According to MACE-MPA-0 (machine-learned potential), Co1 Fe1 Ni1 Pt1 (Pmm2) has a compression modulus of 194 GPa. According to r²SCAN, Ge1 Si4 Sn1 (P3m1) has a compression modulus of 79 GPa. According to SevenNet-0 (machine-learned potential), Co3 Ir1 Si8 (Cmmm) has a compression modulus of 162 GPa. According to PBEsol, As1 Ga3 P2 (P3m1) (with the lattice vectors of In3P2As) has a compression modulus of 21 GPa. According to PBEsol, cubic TiB (Fm-3m) (with the lattice vectors of TiC) has a compression modulus of 298 GPa. According to PET-OMat-S (machine-learned potential), MoZrN2 (P4/mmm) has a compression modulus of 272 GPa. According to LDA, rocksalt VC (Fm-3m) has a compression modulus of 346 GPa. Experimentally, Ti (P6/mmm) has a bulk modulus of 107 GPa (equation of state from high pressure-temperature diffraction). At the GFN1-xTB (tight binding) level, Ti (P6/mmm) shows a compression modulus of 145 GPa. According to MACE-MPA-0+D3(BJ) (machine-learned potential), Al6P3As2Sb (Cm) has a compression modulus of 91 GPa. According to LDA, In1 N4 Y3 (Pm-3m) (with the lattice vectors of Sc3InN4) has a compression modulus of 385 GPa. According to MACE-MPA-0 (machine-learned potential), BiSb (P21/m) has a compression modulus of 31 GPa. At the SevenNet-l3i5 (machine-learned potential) level, ordered Hg0.8Zn0.2Se0.2Te0.8 (I-4) shows a compression modulus of 37 GPa.